{"compound": "CuNiO2", "space_group": "Pmmm, orthorhombic", "system": "3/3 superlattice", "method": "MACE-MPA-0 (machine-learned potential)", "bulk modulus [GPa]": 109}
{"compound": "BaPtGaGe2", "space_group": "I4mm, tetragonal", "method": "DFT-r2SCAN", "volume [Å³ per atom]": 21.7}
{"compound": "La2Co2Si3Ge3", "space_group": "Pmm2", "system": "1 + 1 superlattice", "method": "TASK", "density of states within about 0.4 eV of the Fermi level [states/eV per atom]": 0.325}
{"compound": "Ta3Nb3Pt2", "space_group": "R32", "system": "1 + 1 superlattice", "method": "DFT-r2SCAN", "volume [Å³ per atom]": 17.3}
{"compound": "ordered Cd0.5Hg0.5Se", "space_group": "P-4m2, tetragonal", "system": "1/1 superlattice", "method": "DFT-r2SCAN", "volume [Å³ per atom]": 29.3}
{"compound": "Sr2Mg4CuAu", "space_group": "C2/m, monoclinic", "system": "2/2 superlattice", "method": "DFT-r2SCAN", "volume [Å³ per atom]": 25.7}
{"compound": "TiCoGe", "space_group": "Pnma", "method": "rSCAN", "remark": "doubtful: it includes the strain energy of another functional's geometry", "formation energy [eV per atom]": -0.58}
{"compound": "ordered Cs0.5K0.5AuCl4", "space_group": "P-1, triclinic", "system": "2/2 superlattice", "method": "AM05", "remark": "doubtful: it includes the strain energy of another functional's geometry", "formation energy [eV per atom]": -0.96}
{"compound": "beta-HgS", "space_group": "F-43m", "method": "r2SCAN0", "volume [Å³ per atom]": 25.5, "measured": "volume = 25.05 Å³/atom (diffraction)"}
{"compound": "NbRu2Zn", "space_group": "P4/mmm, tetragonal", "method": "DFT (LDA)", "density of states within about 0.4 eV of the Fermi level [states/eV per atom]": 0.610}
{"compound": "TaTiCo6", "space_group": "I4mm", "system": "1 + 1 superlattice", "method": "MGGAC", "remark": "doubtful", "density of states within about 0.4 eV of the Fermi level [states/eV per atom]": 0.638, "spin polarisation near the Fermi level [%]": -62.90, "largest spin moment on one atom [μB]": 1.579}
{"compound": "TiIrRh", "space_group": "P2/c, monoclinic", "system": "2/2 superlattice", "method": "DFT-r2SCAN", "formation energy [eV per atom]": -0.77}
{"compound": "Nb2Ir2SiGe", "space_group": "P-6m2", "method": "N12-SX", "density of states within about 0.4 eV of the Fermi level [states/eV per atom]": 0.189}
{"compound": "MgZnC", "space_group": "P4/mmm, tetragonal", "system": "2/2 superlattice", "method": "DFT-PBEsol", "volume [Å³ per atom]": 12.2}
{"compound": "Sc6Ru4FeCo", "space_group": "Pmmm, orthorhombic", "system": "1/1 superlattice", "method": "AM05", "magnetic moment [μB per atom]": 0.14}
{"compound": "HfTiCl6", "space_group": "P-31m", "method": "r2SCAN+D3(BJ)", "remark": "doubtful: the k-mesh, or the interpolation on it, may be too coarse", "magnetic moment [μB per atom]": 0.07}
{"compound": "ordered GaTe0.25Se0.25S0.5", "space_group": "P3m1, trigonal", "system": "1/1 superlattice", "method": "GLLB-SC", "electron effective mass [electron masses]": 0.19}
{"compound": "ordered PdPtSi0.5Ge0.5", "space_group": "P3m1, trigonal", "system": "1/1 superlattice", "method": "PET-OMat-S (machine-learned potential)", "formation energy [eV per atom]": -0.57}
{"compound": "RbHTe", "space_group": "P2_1/m, monoclinic", "method": "DFT (LDA)", "remark": "doubtful: it includes the strain energy of another functional's geometry", "formation energy [eV per atom]": -0.59}
{"compound": "Sr4Pt2AuZn", "space_group": "P-6m2", "method": "DFT-r2SCAN", "density [g/cm³]": 6.042, "mean distance to the nearest neighbour [Å]": 2.934, "lattice constant a [Å]": 4.541, "lattice constant c [Å]": 15.44, "mean distance from Sr to its 6 nearest neighbours [Å]": 3.245}
{"compound": "U2SbAsSe2", "space_group": "P-4m2", "system": "1 + 1 superlattice", "method": "BEEF-vdW", "remark": "doubtful: it includes the strain energy of another functional's geometry", "formation energy [eV per atom]": -0.93}
{"compound": "ordered ZrSi0.5Ge0.5", "space_group": "Pmc2_1, orthorhombic", "system": "1/1 superlattice", "method": "DFT-PBEsol", "density of states within about 0.4 eV of the Fermi level [states/eV per atom]": 0.303}
{"compound": "Hf4GaSn", "space_group": "P4/mcc", "system": "1 + 1 superlattice", "method": "DFT-PBEsol", "remark": "doubtful", "refractive index at 193 nm": 2.064}
{"compound": "ordered Co3Al0.5Ga0.5", "space_group": "P4/mmm, tetragonal", "system": "1/1 superlattice", "method": "DFT-r2SCAN", "density of states within about 0.4 eV of the Fermi level [states/eV per atom]": 0.652, "spin polarisation near the Fermi level [%]": -50.64, "largest spin moment on one atom [μB]": 1.765}
{"compound": "Fe2Co4AlGa", "space_group": "P4/nmm", "system": "2 + 2 superlattice", "method": "MACE-MPA-0 (machine-learned potential)", "shear modulus (Hill average) [GPa]": 97.32, "Young's modulus (Hill average) [GPa]": 253.6, "Poisson's ratio (Hill average)": 0.303, "longitudinal speed of sound in a polycrystal [km/s]": 6.621, "transverse speed of sound in a polycrystal [km/s]": 3.522, "elastic Debye temperature [K]": 515.4}
{"compound": "Ni3Pd3Cd2", "space_group": "P-6m2, hexagonal", "system": "1/1 superlattice", "method": "HSE03", "calculated band gap [eV]": 0.00}
{"compound": "Ir2SiGeP2", "space_group": "Pm", "system": "1 + 1 superlattice", "method": "WC", "volume [Å³ per atom]": 15.4}
{"compound": "nickel(II) telluride", "system": "2D sheet, parallel bilayer, Te-on-Ni stacking", "method": "DFT (LDA)", "density of states within about 0.2 eV of the Fermi level [states/eV per atom]": 0.801}
{"compound": "RhSnS", "space_group": "P2_1/c, monoclinic", "method": "vdW-DF-C09", "remark": "doubtful: it includes the strain energy of another functional's geometry", "formation energy [eV per atom]": -0.68}
{"compound": "Ru3Co2Cu", "space_group": "P3m1", "method": "MACE-MPA-0 (machine-learned potential)", "bulk modulus [GPa]": 222}
{"compound": "ordered InAl0.5Ga0.5Se3", "space_group": "R3m, rhombohedral", "system": "1/1 superlattice", "method": "SevenNet-l3i5+D3(BJ) (machine-learned potential)", "volume [Å³ per atom]": 25.4}
{"compound": "ordered GePoTe0.5S0.5", "space_group": "P-1, triclinic", "system": "2/2 superlattice", "method": "OFR2", "remark": "doubtful: it includes the strain energy of another functional's geometry", "formation energy [eV per atom]": -0.01}